Simulation summary

crystal & symmetry & system & theory & remark & result & measured \\
\hline
BiNa2O6Ta & Fm-3m & - & LAK & doubtful: it includes the strain energy of another functional's geometry & formation energy -2.0 eV per atom & - \\
BiMgO3 & R-3 & - & HISS+SOC & - & computed band gap 2.1 eV & - \\
CoIrSi4Ta2Zr2 & C222 & - & PBEsol & - & lowest optical phonon at the zone centre (negative if imaginary) 24.76 cm⁻¹ & - \\
AuV & P4/nmm & cell parameters taken from TiAu & PBEsol+DMFT & - & largest lasting moment of a d shell in the paramagnet 1.121 μB; largest instantaneous moment of a d shell 2.254 μB; mass enhancement of the quasiparticles 2.232 & - \\
Al3Cu2 & P-3m1 & - & PBEsol & - & volume 14 Å³ per atom & - \\
Pt2SSe & P-4m2 & -3% uniaxial strain along [110] & HSE06 & doubtful: the k-points may have missed a band edge, or a crossing of bands & computed band gap 1.4 eV & - \\
O4SnTi & I-4m2 & - & LDA & - & volume 12 Å³ per atom & - \\
TiNbGaAl & Pmmm & +2% biaxial strain in the (100) plane & optB86b-vdW & - & density of states within about 0.2 eV of the Fermi level 0.522 states/eV per atom; mean Fermi velocity 5.111 10⁵ m/s; energy relative to the unstrained cell 4.031 meV/atom; mean in-plane stress, positive in tension 2.277 GPa & - \\
NiSiV & P6_3/mmc & - & PBEsol & - & elastic Debye temperature 564.5 K & - \\
C4Cr2MoSi & P3m1 & cell parameters taken from Ti2SiMoC4 & HSE06 & - & net magnetic moment 0.7 μB per atom & - \\
CaMgN2Rh2 & P4/mmm & - & r2SCAN & - & density of states within about 0.4 eV of the Fermi level 0.470 states/eV per atom; highest zone-centre vibration of the computed cell 810.8 cm⁻¹ & - \\
Cu6ZnGe & P-6m2 & - & SevenNet-0 (machine-learned potential) & - & lowest optical phonon at the zone centre (negative if imaginary) 61.51 cm⁻¹ & - \\
AgBiIn2Sn & P3m1 & - & MACE-MPA-0 (machine-learned potential) & - & bulk modulus 40 GPa & - \\
AgCu2FrSe2 & C2/m & - & PBEsol & - & mean electronic relative permittivity 5.544; long-wavelength refractive index (mean over directions) 2.355 & - \\
Co2Ni3Ag & P4/mmm & +0.75% biaxial strain in the (001) plane & EAM (force field) & - & energy relative to the unstrained cell 0.411 meV/atom; mean in-plane stress, positive in tension 0.738 GPa & - \\
AlBrCuGaS3 & Cm & - & PBEsol+U & - & energy of mixing from CuGa2S3Br and CuAl2S3Br in the Cm structure -2.745 meV/atom & - \\
MoNbSi2 & Imm2 & cell parameters taken from NbMoAs2 & r2SCAN & - & density of states within about 0.2 eV of the Fermi level 0.628 states/eV per atom; mean Fermi velocity 3.139 10⁵ m/s; Drude plasma energy (mean over directions) 3.486 eV; resistivity times mean free path, ρλ (mean over directions) 15.68 10⁻¹⁶ Ω m² & - \\
SeTe5Zn6 & P3m1 & - & PBEsol & - & hole mass (harmonic mean over directions) 0.220 m_e; shear modulus (Hill average) 24.06 GPa; Young's modulus (Hill average) 62.49 GPa; elastic constant C11 85.75 GPa; elastic constant C12 38.36 GPa & - \\
Br4KNaTl2 & Cmmm & - & r2SCAN & doubtful & mean electron effective mass 0.34 electron masses & - \\
Br3CsMg & P6_3/mmc & - & PBEsol & without LO-TO splitting & highest zone-center phonon frequency 329 cm⁻¹ & - \\
Ti2Ru3Al & P4/mmm & +1.2% biaxial strain in the (001) plane & PBEsol & - & volume 14 Å³ per atom & - \\
β-O3Te & - & - & r²SCAN+rVV10 & - & computed band gap 2.0 eV & optical gap = 3.1 eV (at an unstated temperature, by diffuse reflectance) \\
Ag4AuPd3Sc4 & Imm2 & - & SevenNet-l3i5 (machine-learned potential) & - & bulk modulus 106 GPa & - \\
Ge2SiN4 & Imma & - & r2SCAN & - & longest distance from Si to its first shell of neighbours 1.915 Å & - \\
Cu3S3TaTe & R3m & under +3.38% shear between [0001] and [1-100] & GW (G0W0@HSE06) & - & computed smallest direct gap 3.291 eV & - \\
Nb3Ta2Zr & P4/mmm & - & PBEsol & - & bulk modulus 162 GPa & - \\
Al2GeS & I-42d & -0.5% biaxial strain in the (110) plane & HSE06 & - & lattice constant a 5.565 Å; lattice constant c 11.27 Å; density 3.019 g/cm³; mean distance to the nearest neighbour 2.416 Å; shortest distance from Ge to its first shell of neighbours 2.419 Å; longest distance from Ge to its first shell of neighbours 2.423 Å & - \\
Pt2Se5TeTi & Cm & - & SCAN+rVV10 & - & formation energy -0.7 eV per atom & - \\
AgAlS2 & P3m1 & -1% biaxial strain in the (10-10) plane & r2SCAN & - & volume 18 Å³ per atom & unstrained AgAlS2 (P3m1): volume = 18.14 Å³/atom (diffraction) \\
Ta3Mg & P4/mmm & - & PBEsol & - & bulk modulus 126 GPa & - \\
AsGaIn4P4 & Imm2 & - & r²SCAN+D3(BJ) & - & mean electron effective mass 0.07 electron masses & - \\
SrCuPtSn2 & I-4m2 & - & HSE06 & - & lowest optical phonon at the zone centre (negative if imaginary) -45.99 cm⁻¹ & - \\